DFT results

LaRh3Si2 in P6/mmm, geometry optimized at the r²SCAN level; r2SCAN + Boltzmann transport with a constant mean free path (remark: not checked against measurements); transverse ordinary magnetoresistance Δρ/ρ0 (three-axis mean, B × mean free path = 100 T·nm): 1.5 %; transverse ordinary magnetoresistance Δρ/ρ0 (three-axis mean, B × mean free path = 1000 T·nm): 27 %; orbital magnetoresistance with field parallel to current (average of three axes, B times mean free path = 100 T nm): 0.68 %; orbital magnetoresistance with field parallel to current (average of three axes, B times mean free path = 1000 T nm): 12 %
HfRhGe in P-62m; DFT (r2SCAN); unit-cell parameter a: 6.573 angstrom; c-axis length: 3.921 angstrom; vs experimental value: a = 6.591, c = 3.882 Å (X-ray powder diffraction)
bare amorphous InGaZnO4, F atom (bonded to Ga of the surface; F-surface Ga 1.76 Å) of reacted XeF2 (split into Xe (on Zn) and 2 × F (on Ga)), coverage 0.86 per nm²; HSE06 ΔSCF on r2SCAN+rVV10 geometries (remark: its lab check passed, but had no case like this; one small patch, and a learned potential made the glass; other products may be lower); EB(F 1s) (adsorbate-free surface E_vac = 0, calibrated to one experimental line): 690.33 eV
Cl2 adsorbed on Si(100)-(2×1) with one OH and one H per dimer, all OH on the same side of the row, adsorbed without dissociation, 0.85/nm²; r2SCAN+rVV10 (remark: not checked against measurements; at best metastable, as a reacted form is lower in r2SCAN+rVV10); Ead (negative values indicate attraction to the surface): -0.39 eV
pristine RuAl(110), Mo atom (in C5MoO5; bonded to 5 C and O, and to 2 Al of the surface) of reacted Mo(CO)6 (split into C5MoO5 (on Al and Ru) and CO (on Al and Ru)), coverage = 1.00/nm2; r2SCAN ΔSCF on r2SCAN+rVV10 geometries (remark: its lab check passed, but had no case like this; its calibration, in a metal, may not carry over; other products may be lower; less sure for a transition metal in a compound); binding energy Eb of the molybdenum 3d5/2 level with respect to the Fermi energy after calibration to one experimental line: 227.47 eV
a-In-Zn-O (cation ratio In:Zn = 2:1), In atom (bonded to 6 O; 3.39 Å from the defect) at interstitial H (charge -1; as H on metal; nearest metals Zn at 1.7 Å, In at 1.8 Å, Zn at 3.0 Å, In at 3.2 Å and In at 3.3 Å); DFT (r2SCAN) (remark: such values missed their lab check, which had only other elements; a learned potential made the glass; usually not the lowest form at this charge); indium-115 quadrupolar coupling C_Q: 276 MHz; EFG tensor asymmetry: 0.56
aminated monoclinic HfO2(001) slab with 3.8 NH2 and 3.8 OH per nm², both in bridge sites, S atom (bonded to H and C, and to Hf of the surface; accepting an H bond from N) of intact adsorbed EtSH, coverage = 0.95/nm2; HSE06 ΔSCF on r2SCAN+rVV10 geometries (remark: not checked against measurements; the surface is metastable, as it has a lower form); binding-energy shift ΔEb of the S 2p3/2 photoelectron peak from that of S bound to H and C in gas-phase EtSH: -0.56 eV
breakup of the free negative ion VS2⁻ into VS and S⁻ fragments; ωB97M-V//ωB97X-D3(BJ) (remark: not checked against measurements; unsure, as CCSD(T) disagrees); energy change on dissociation at 0 K: 4.45 eV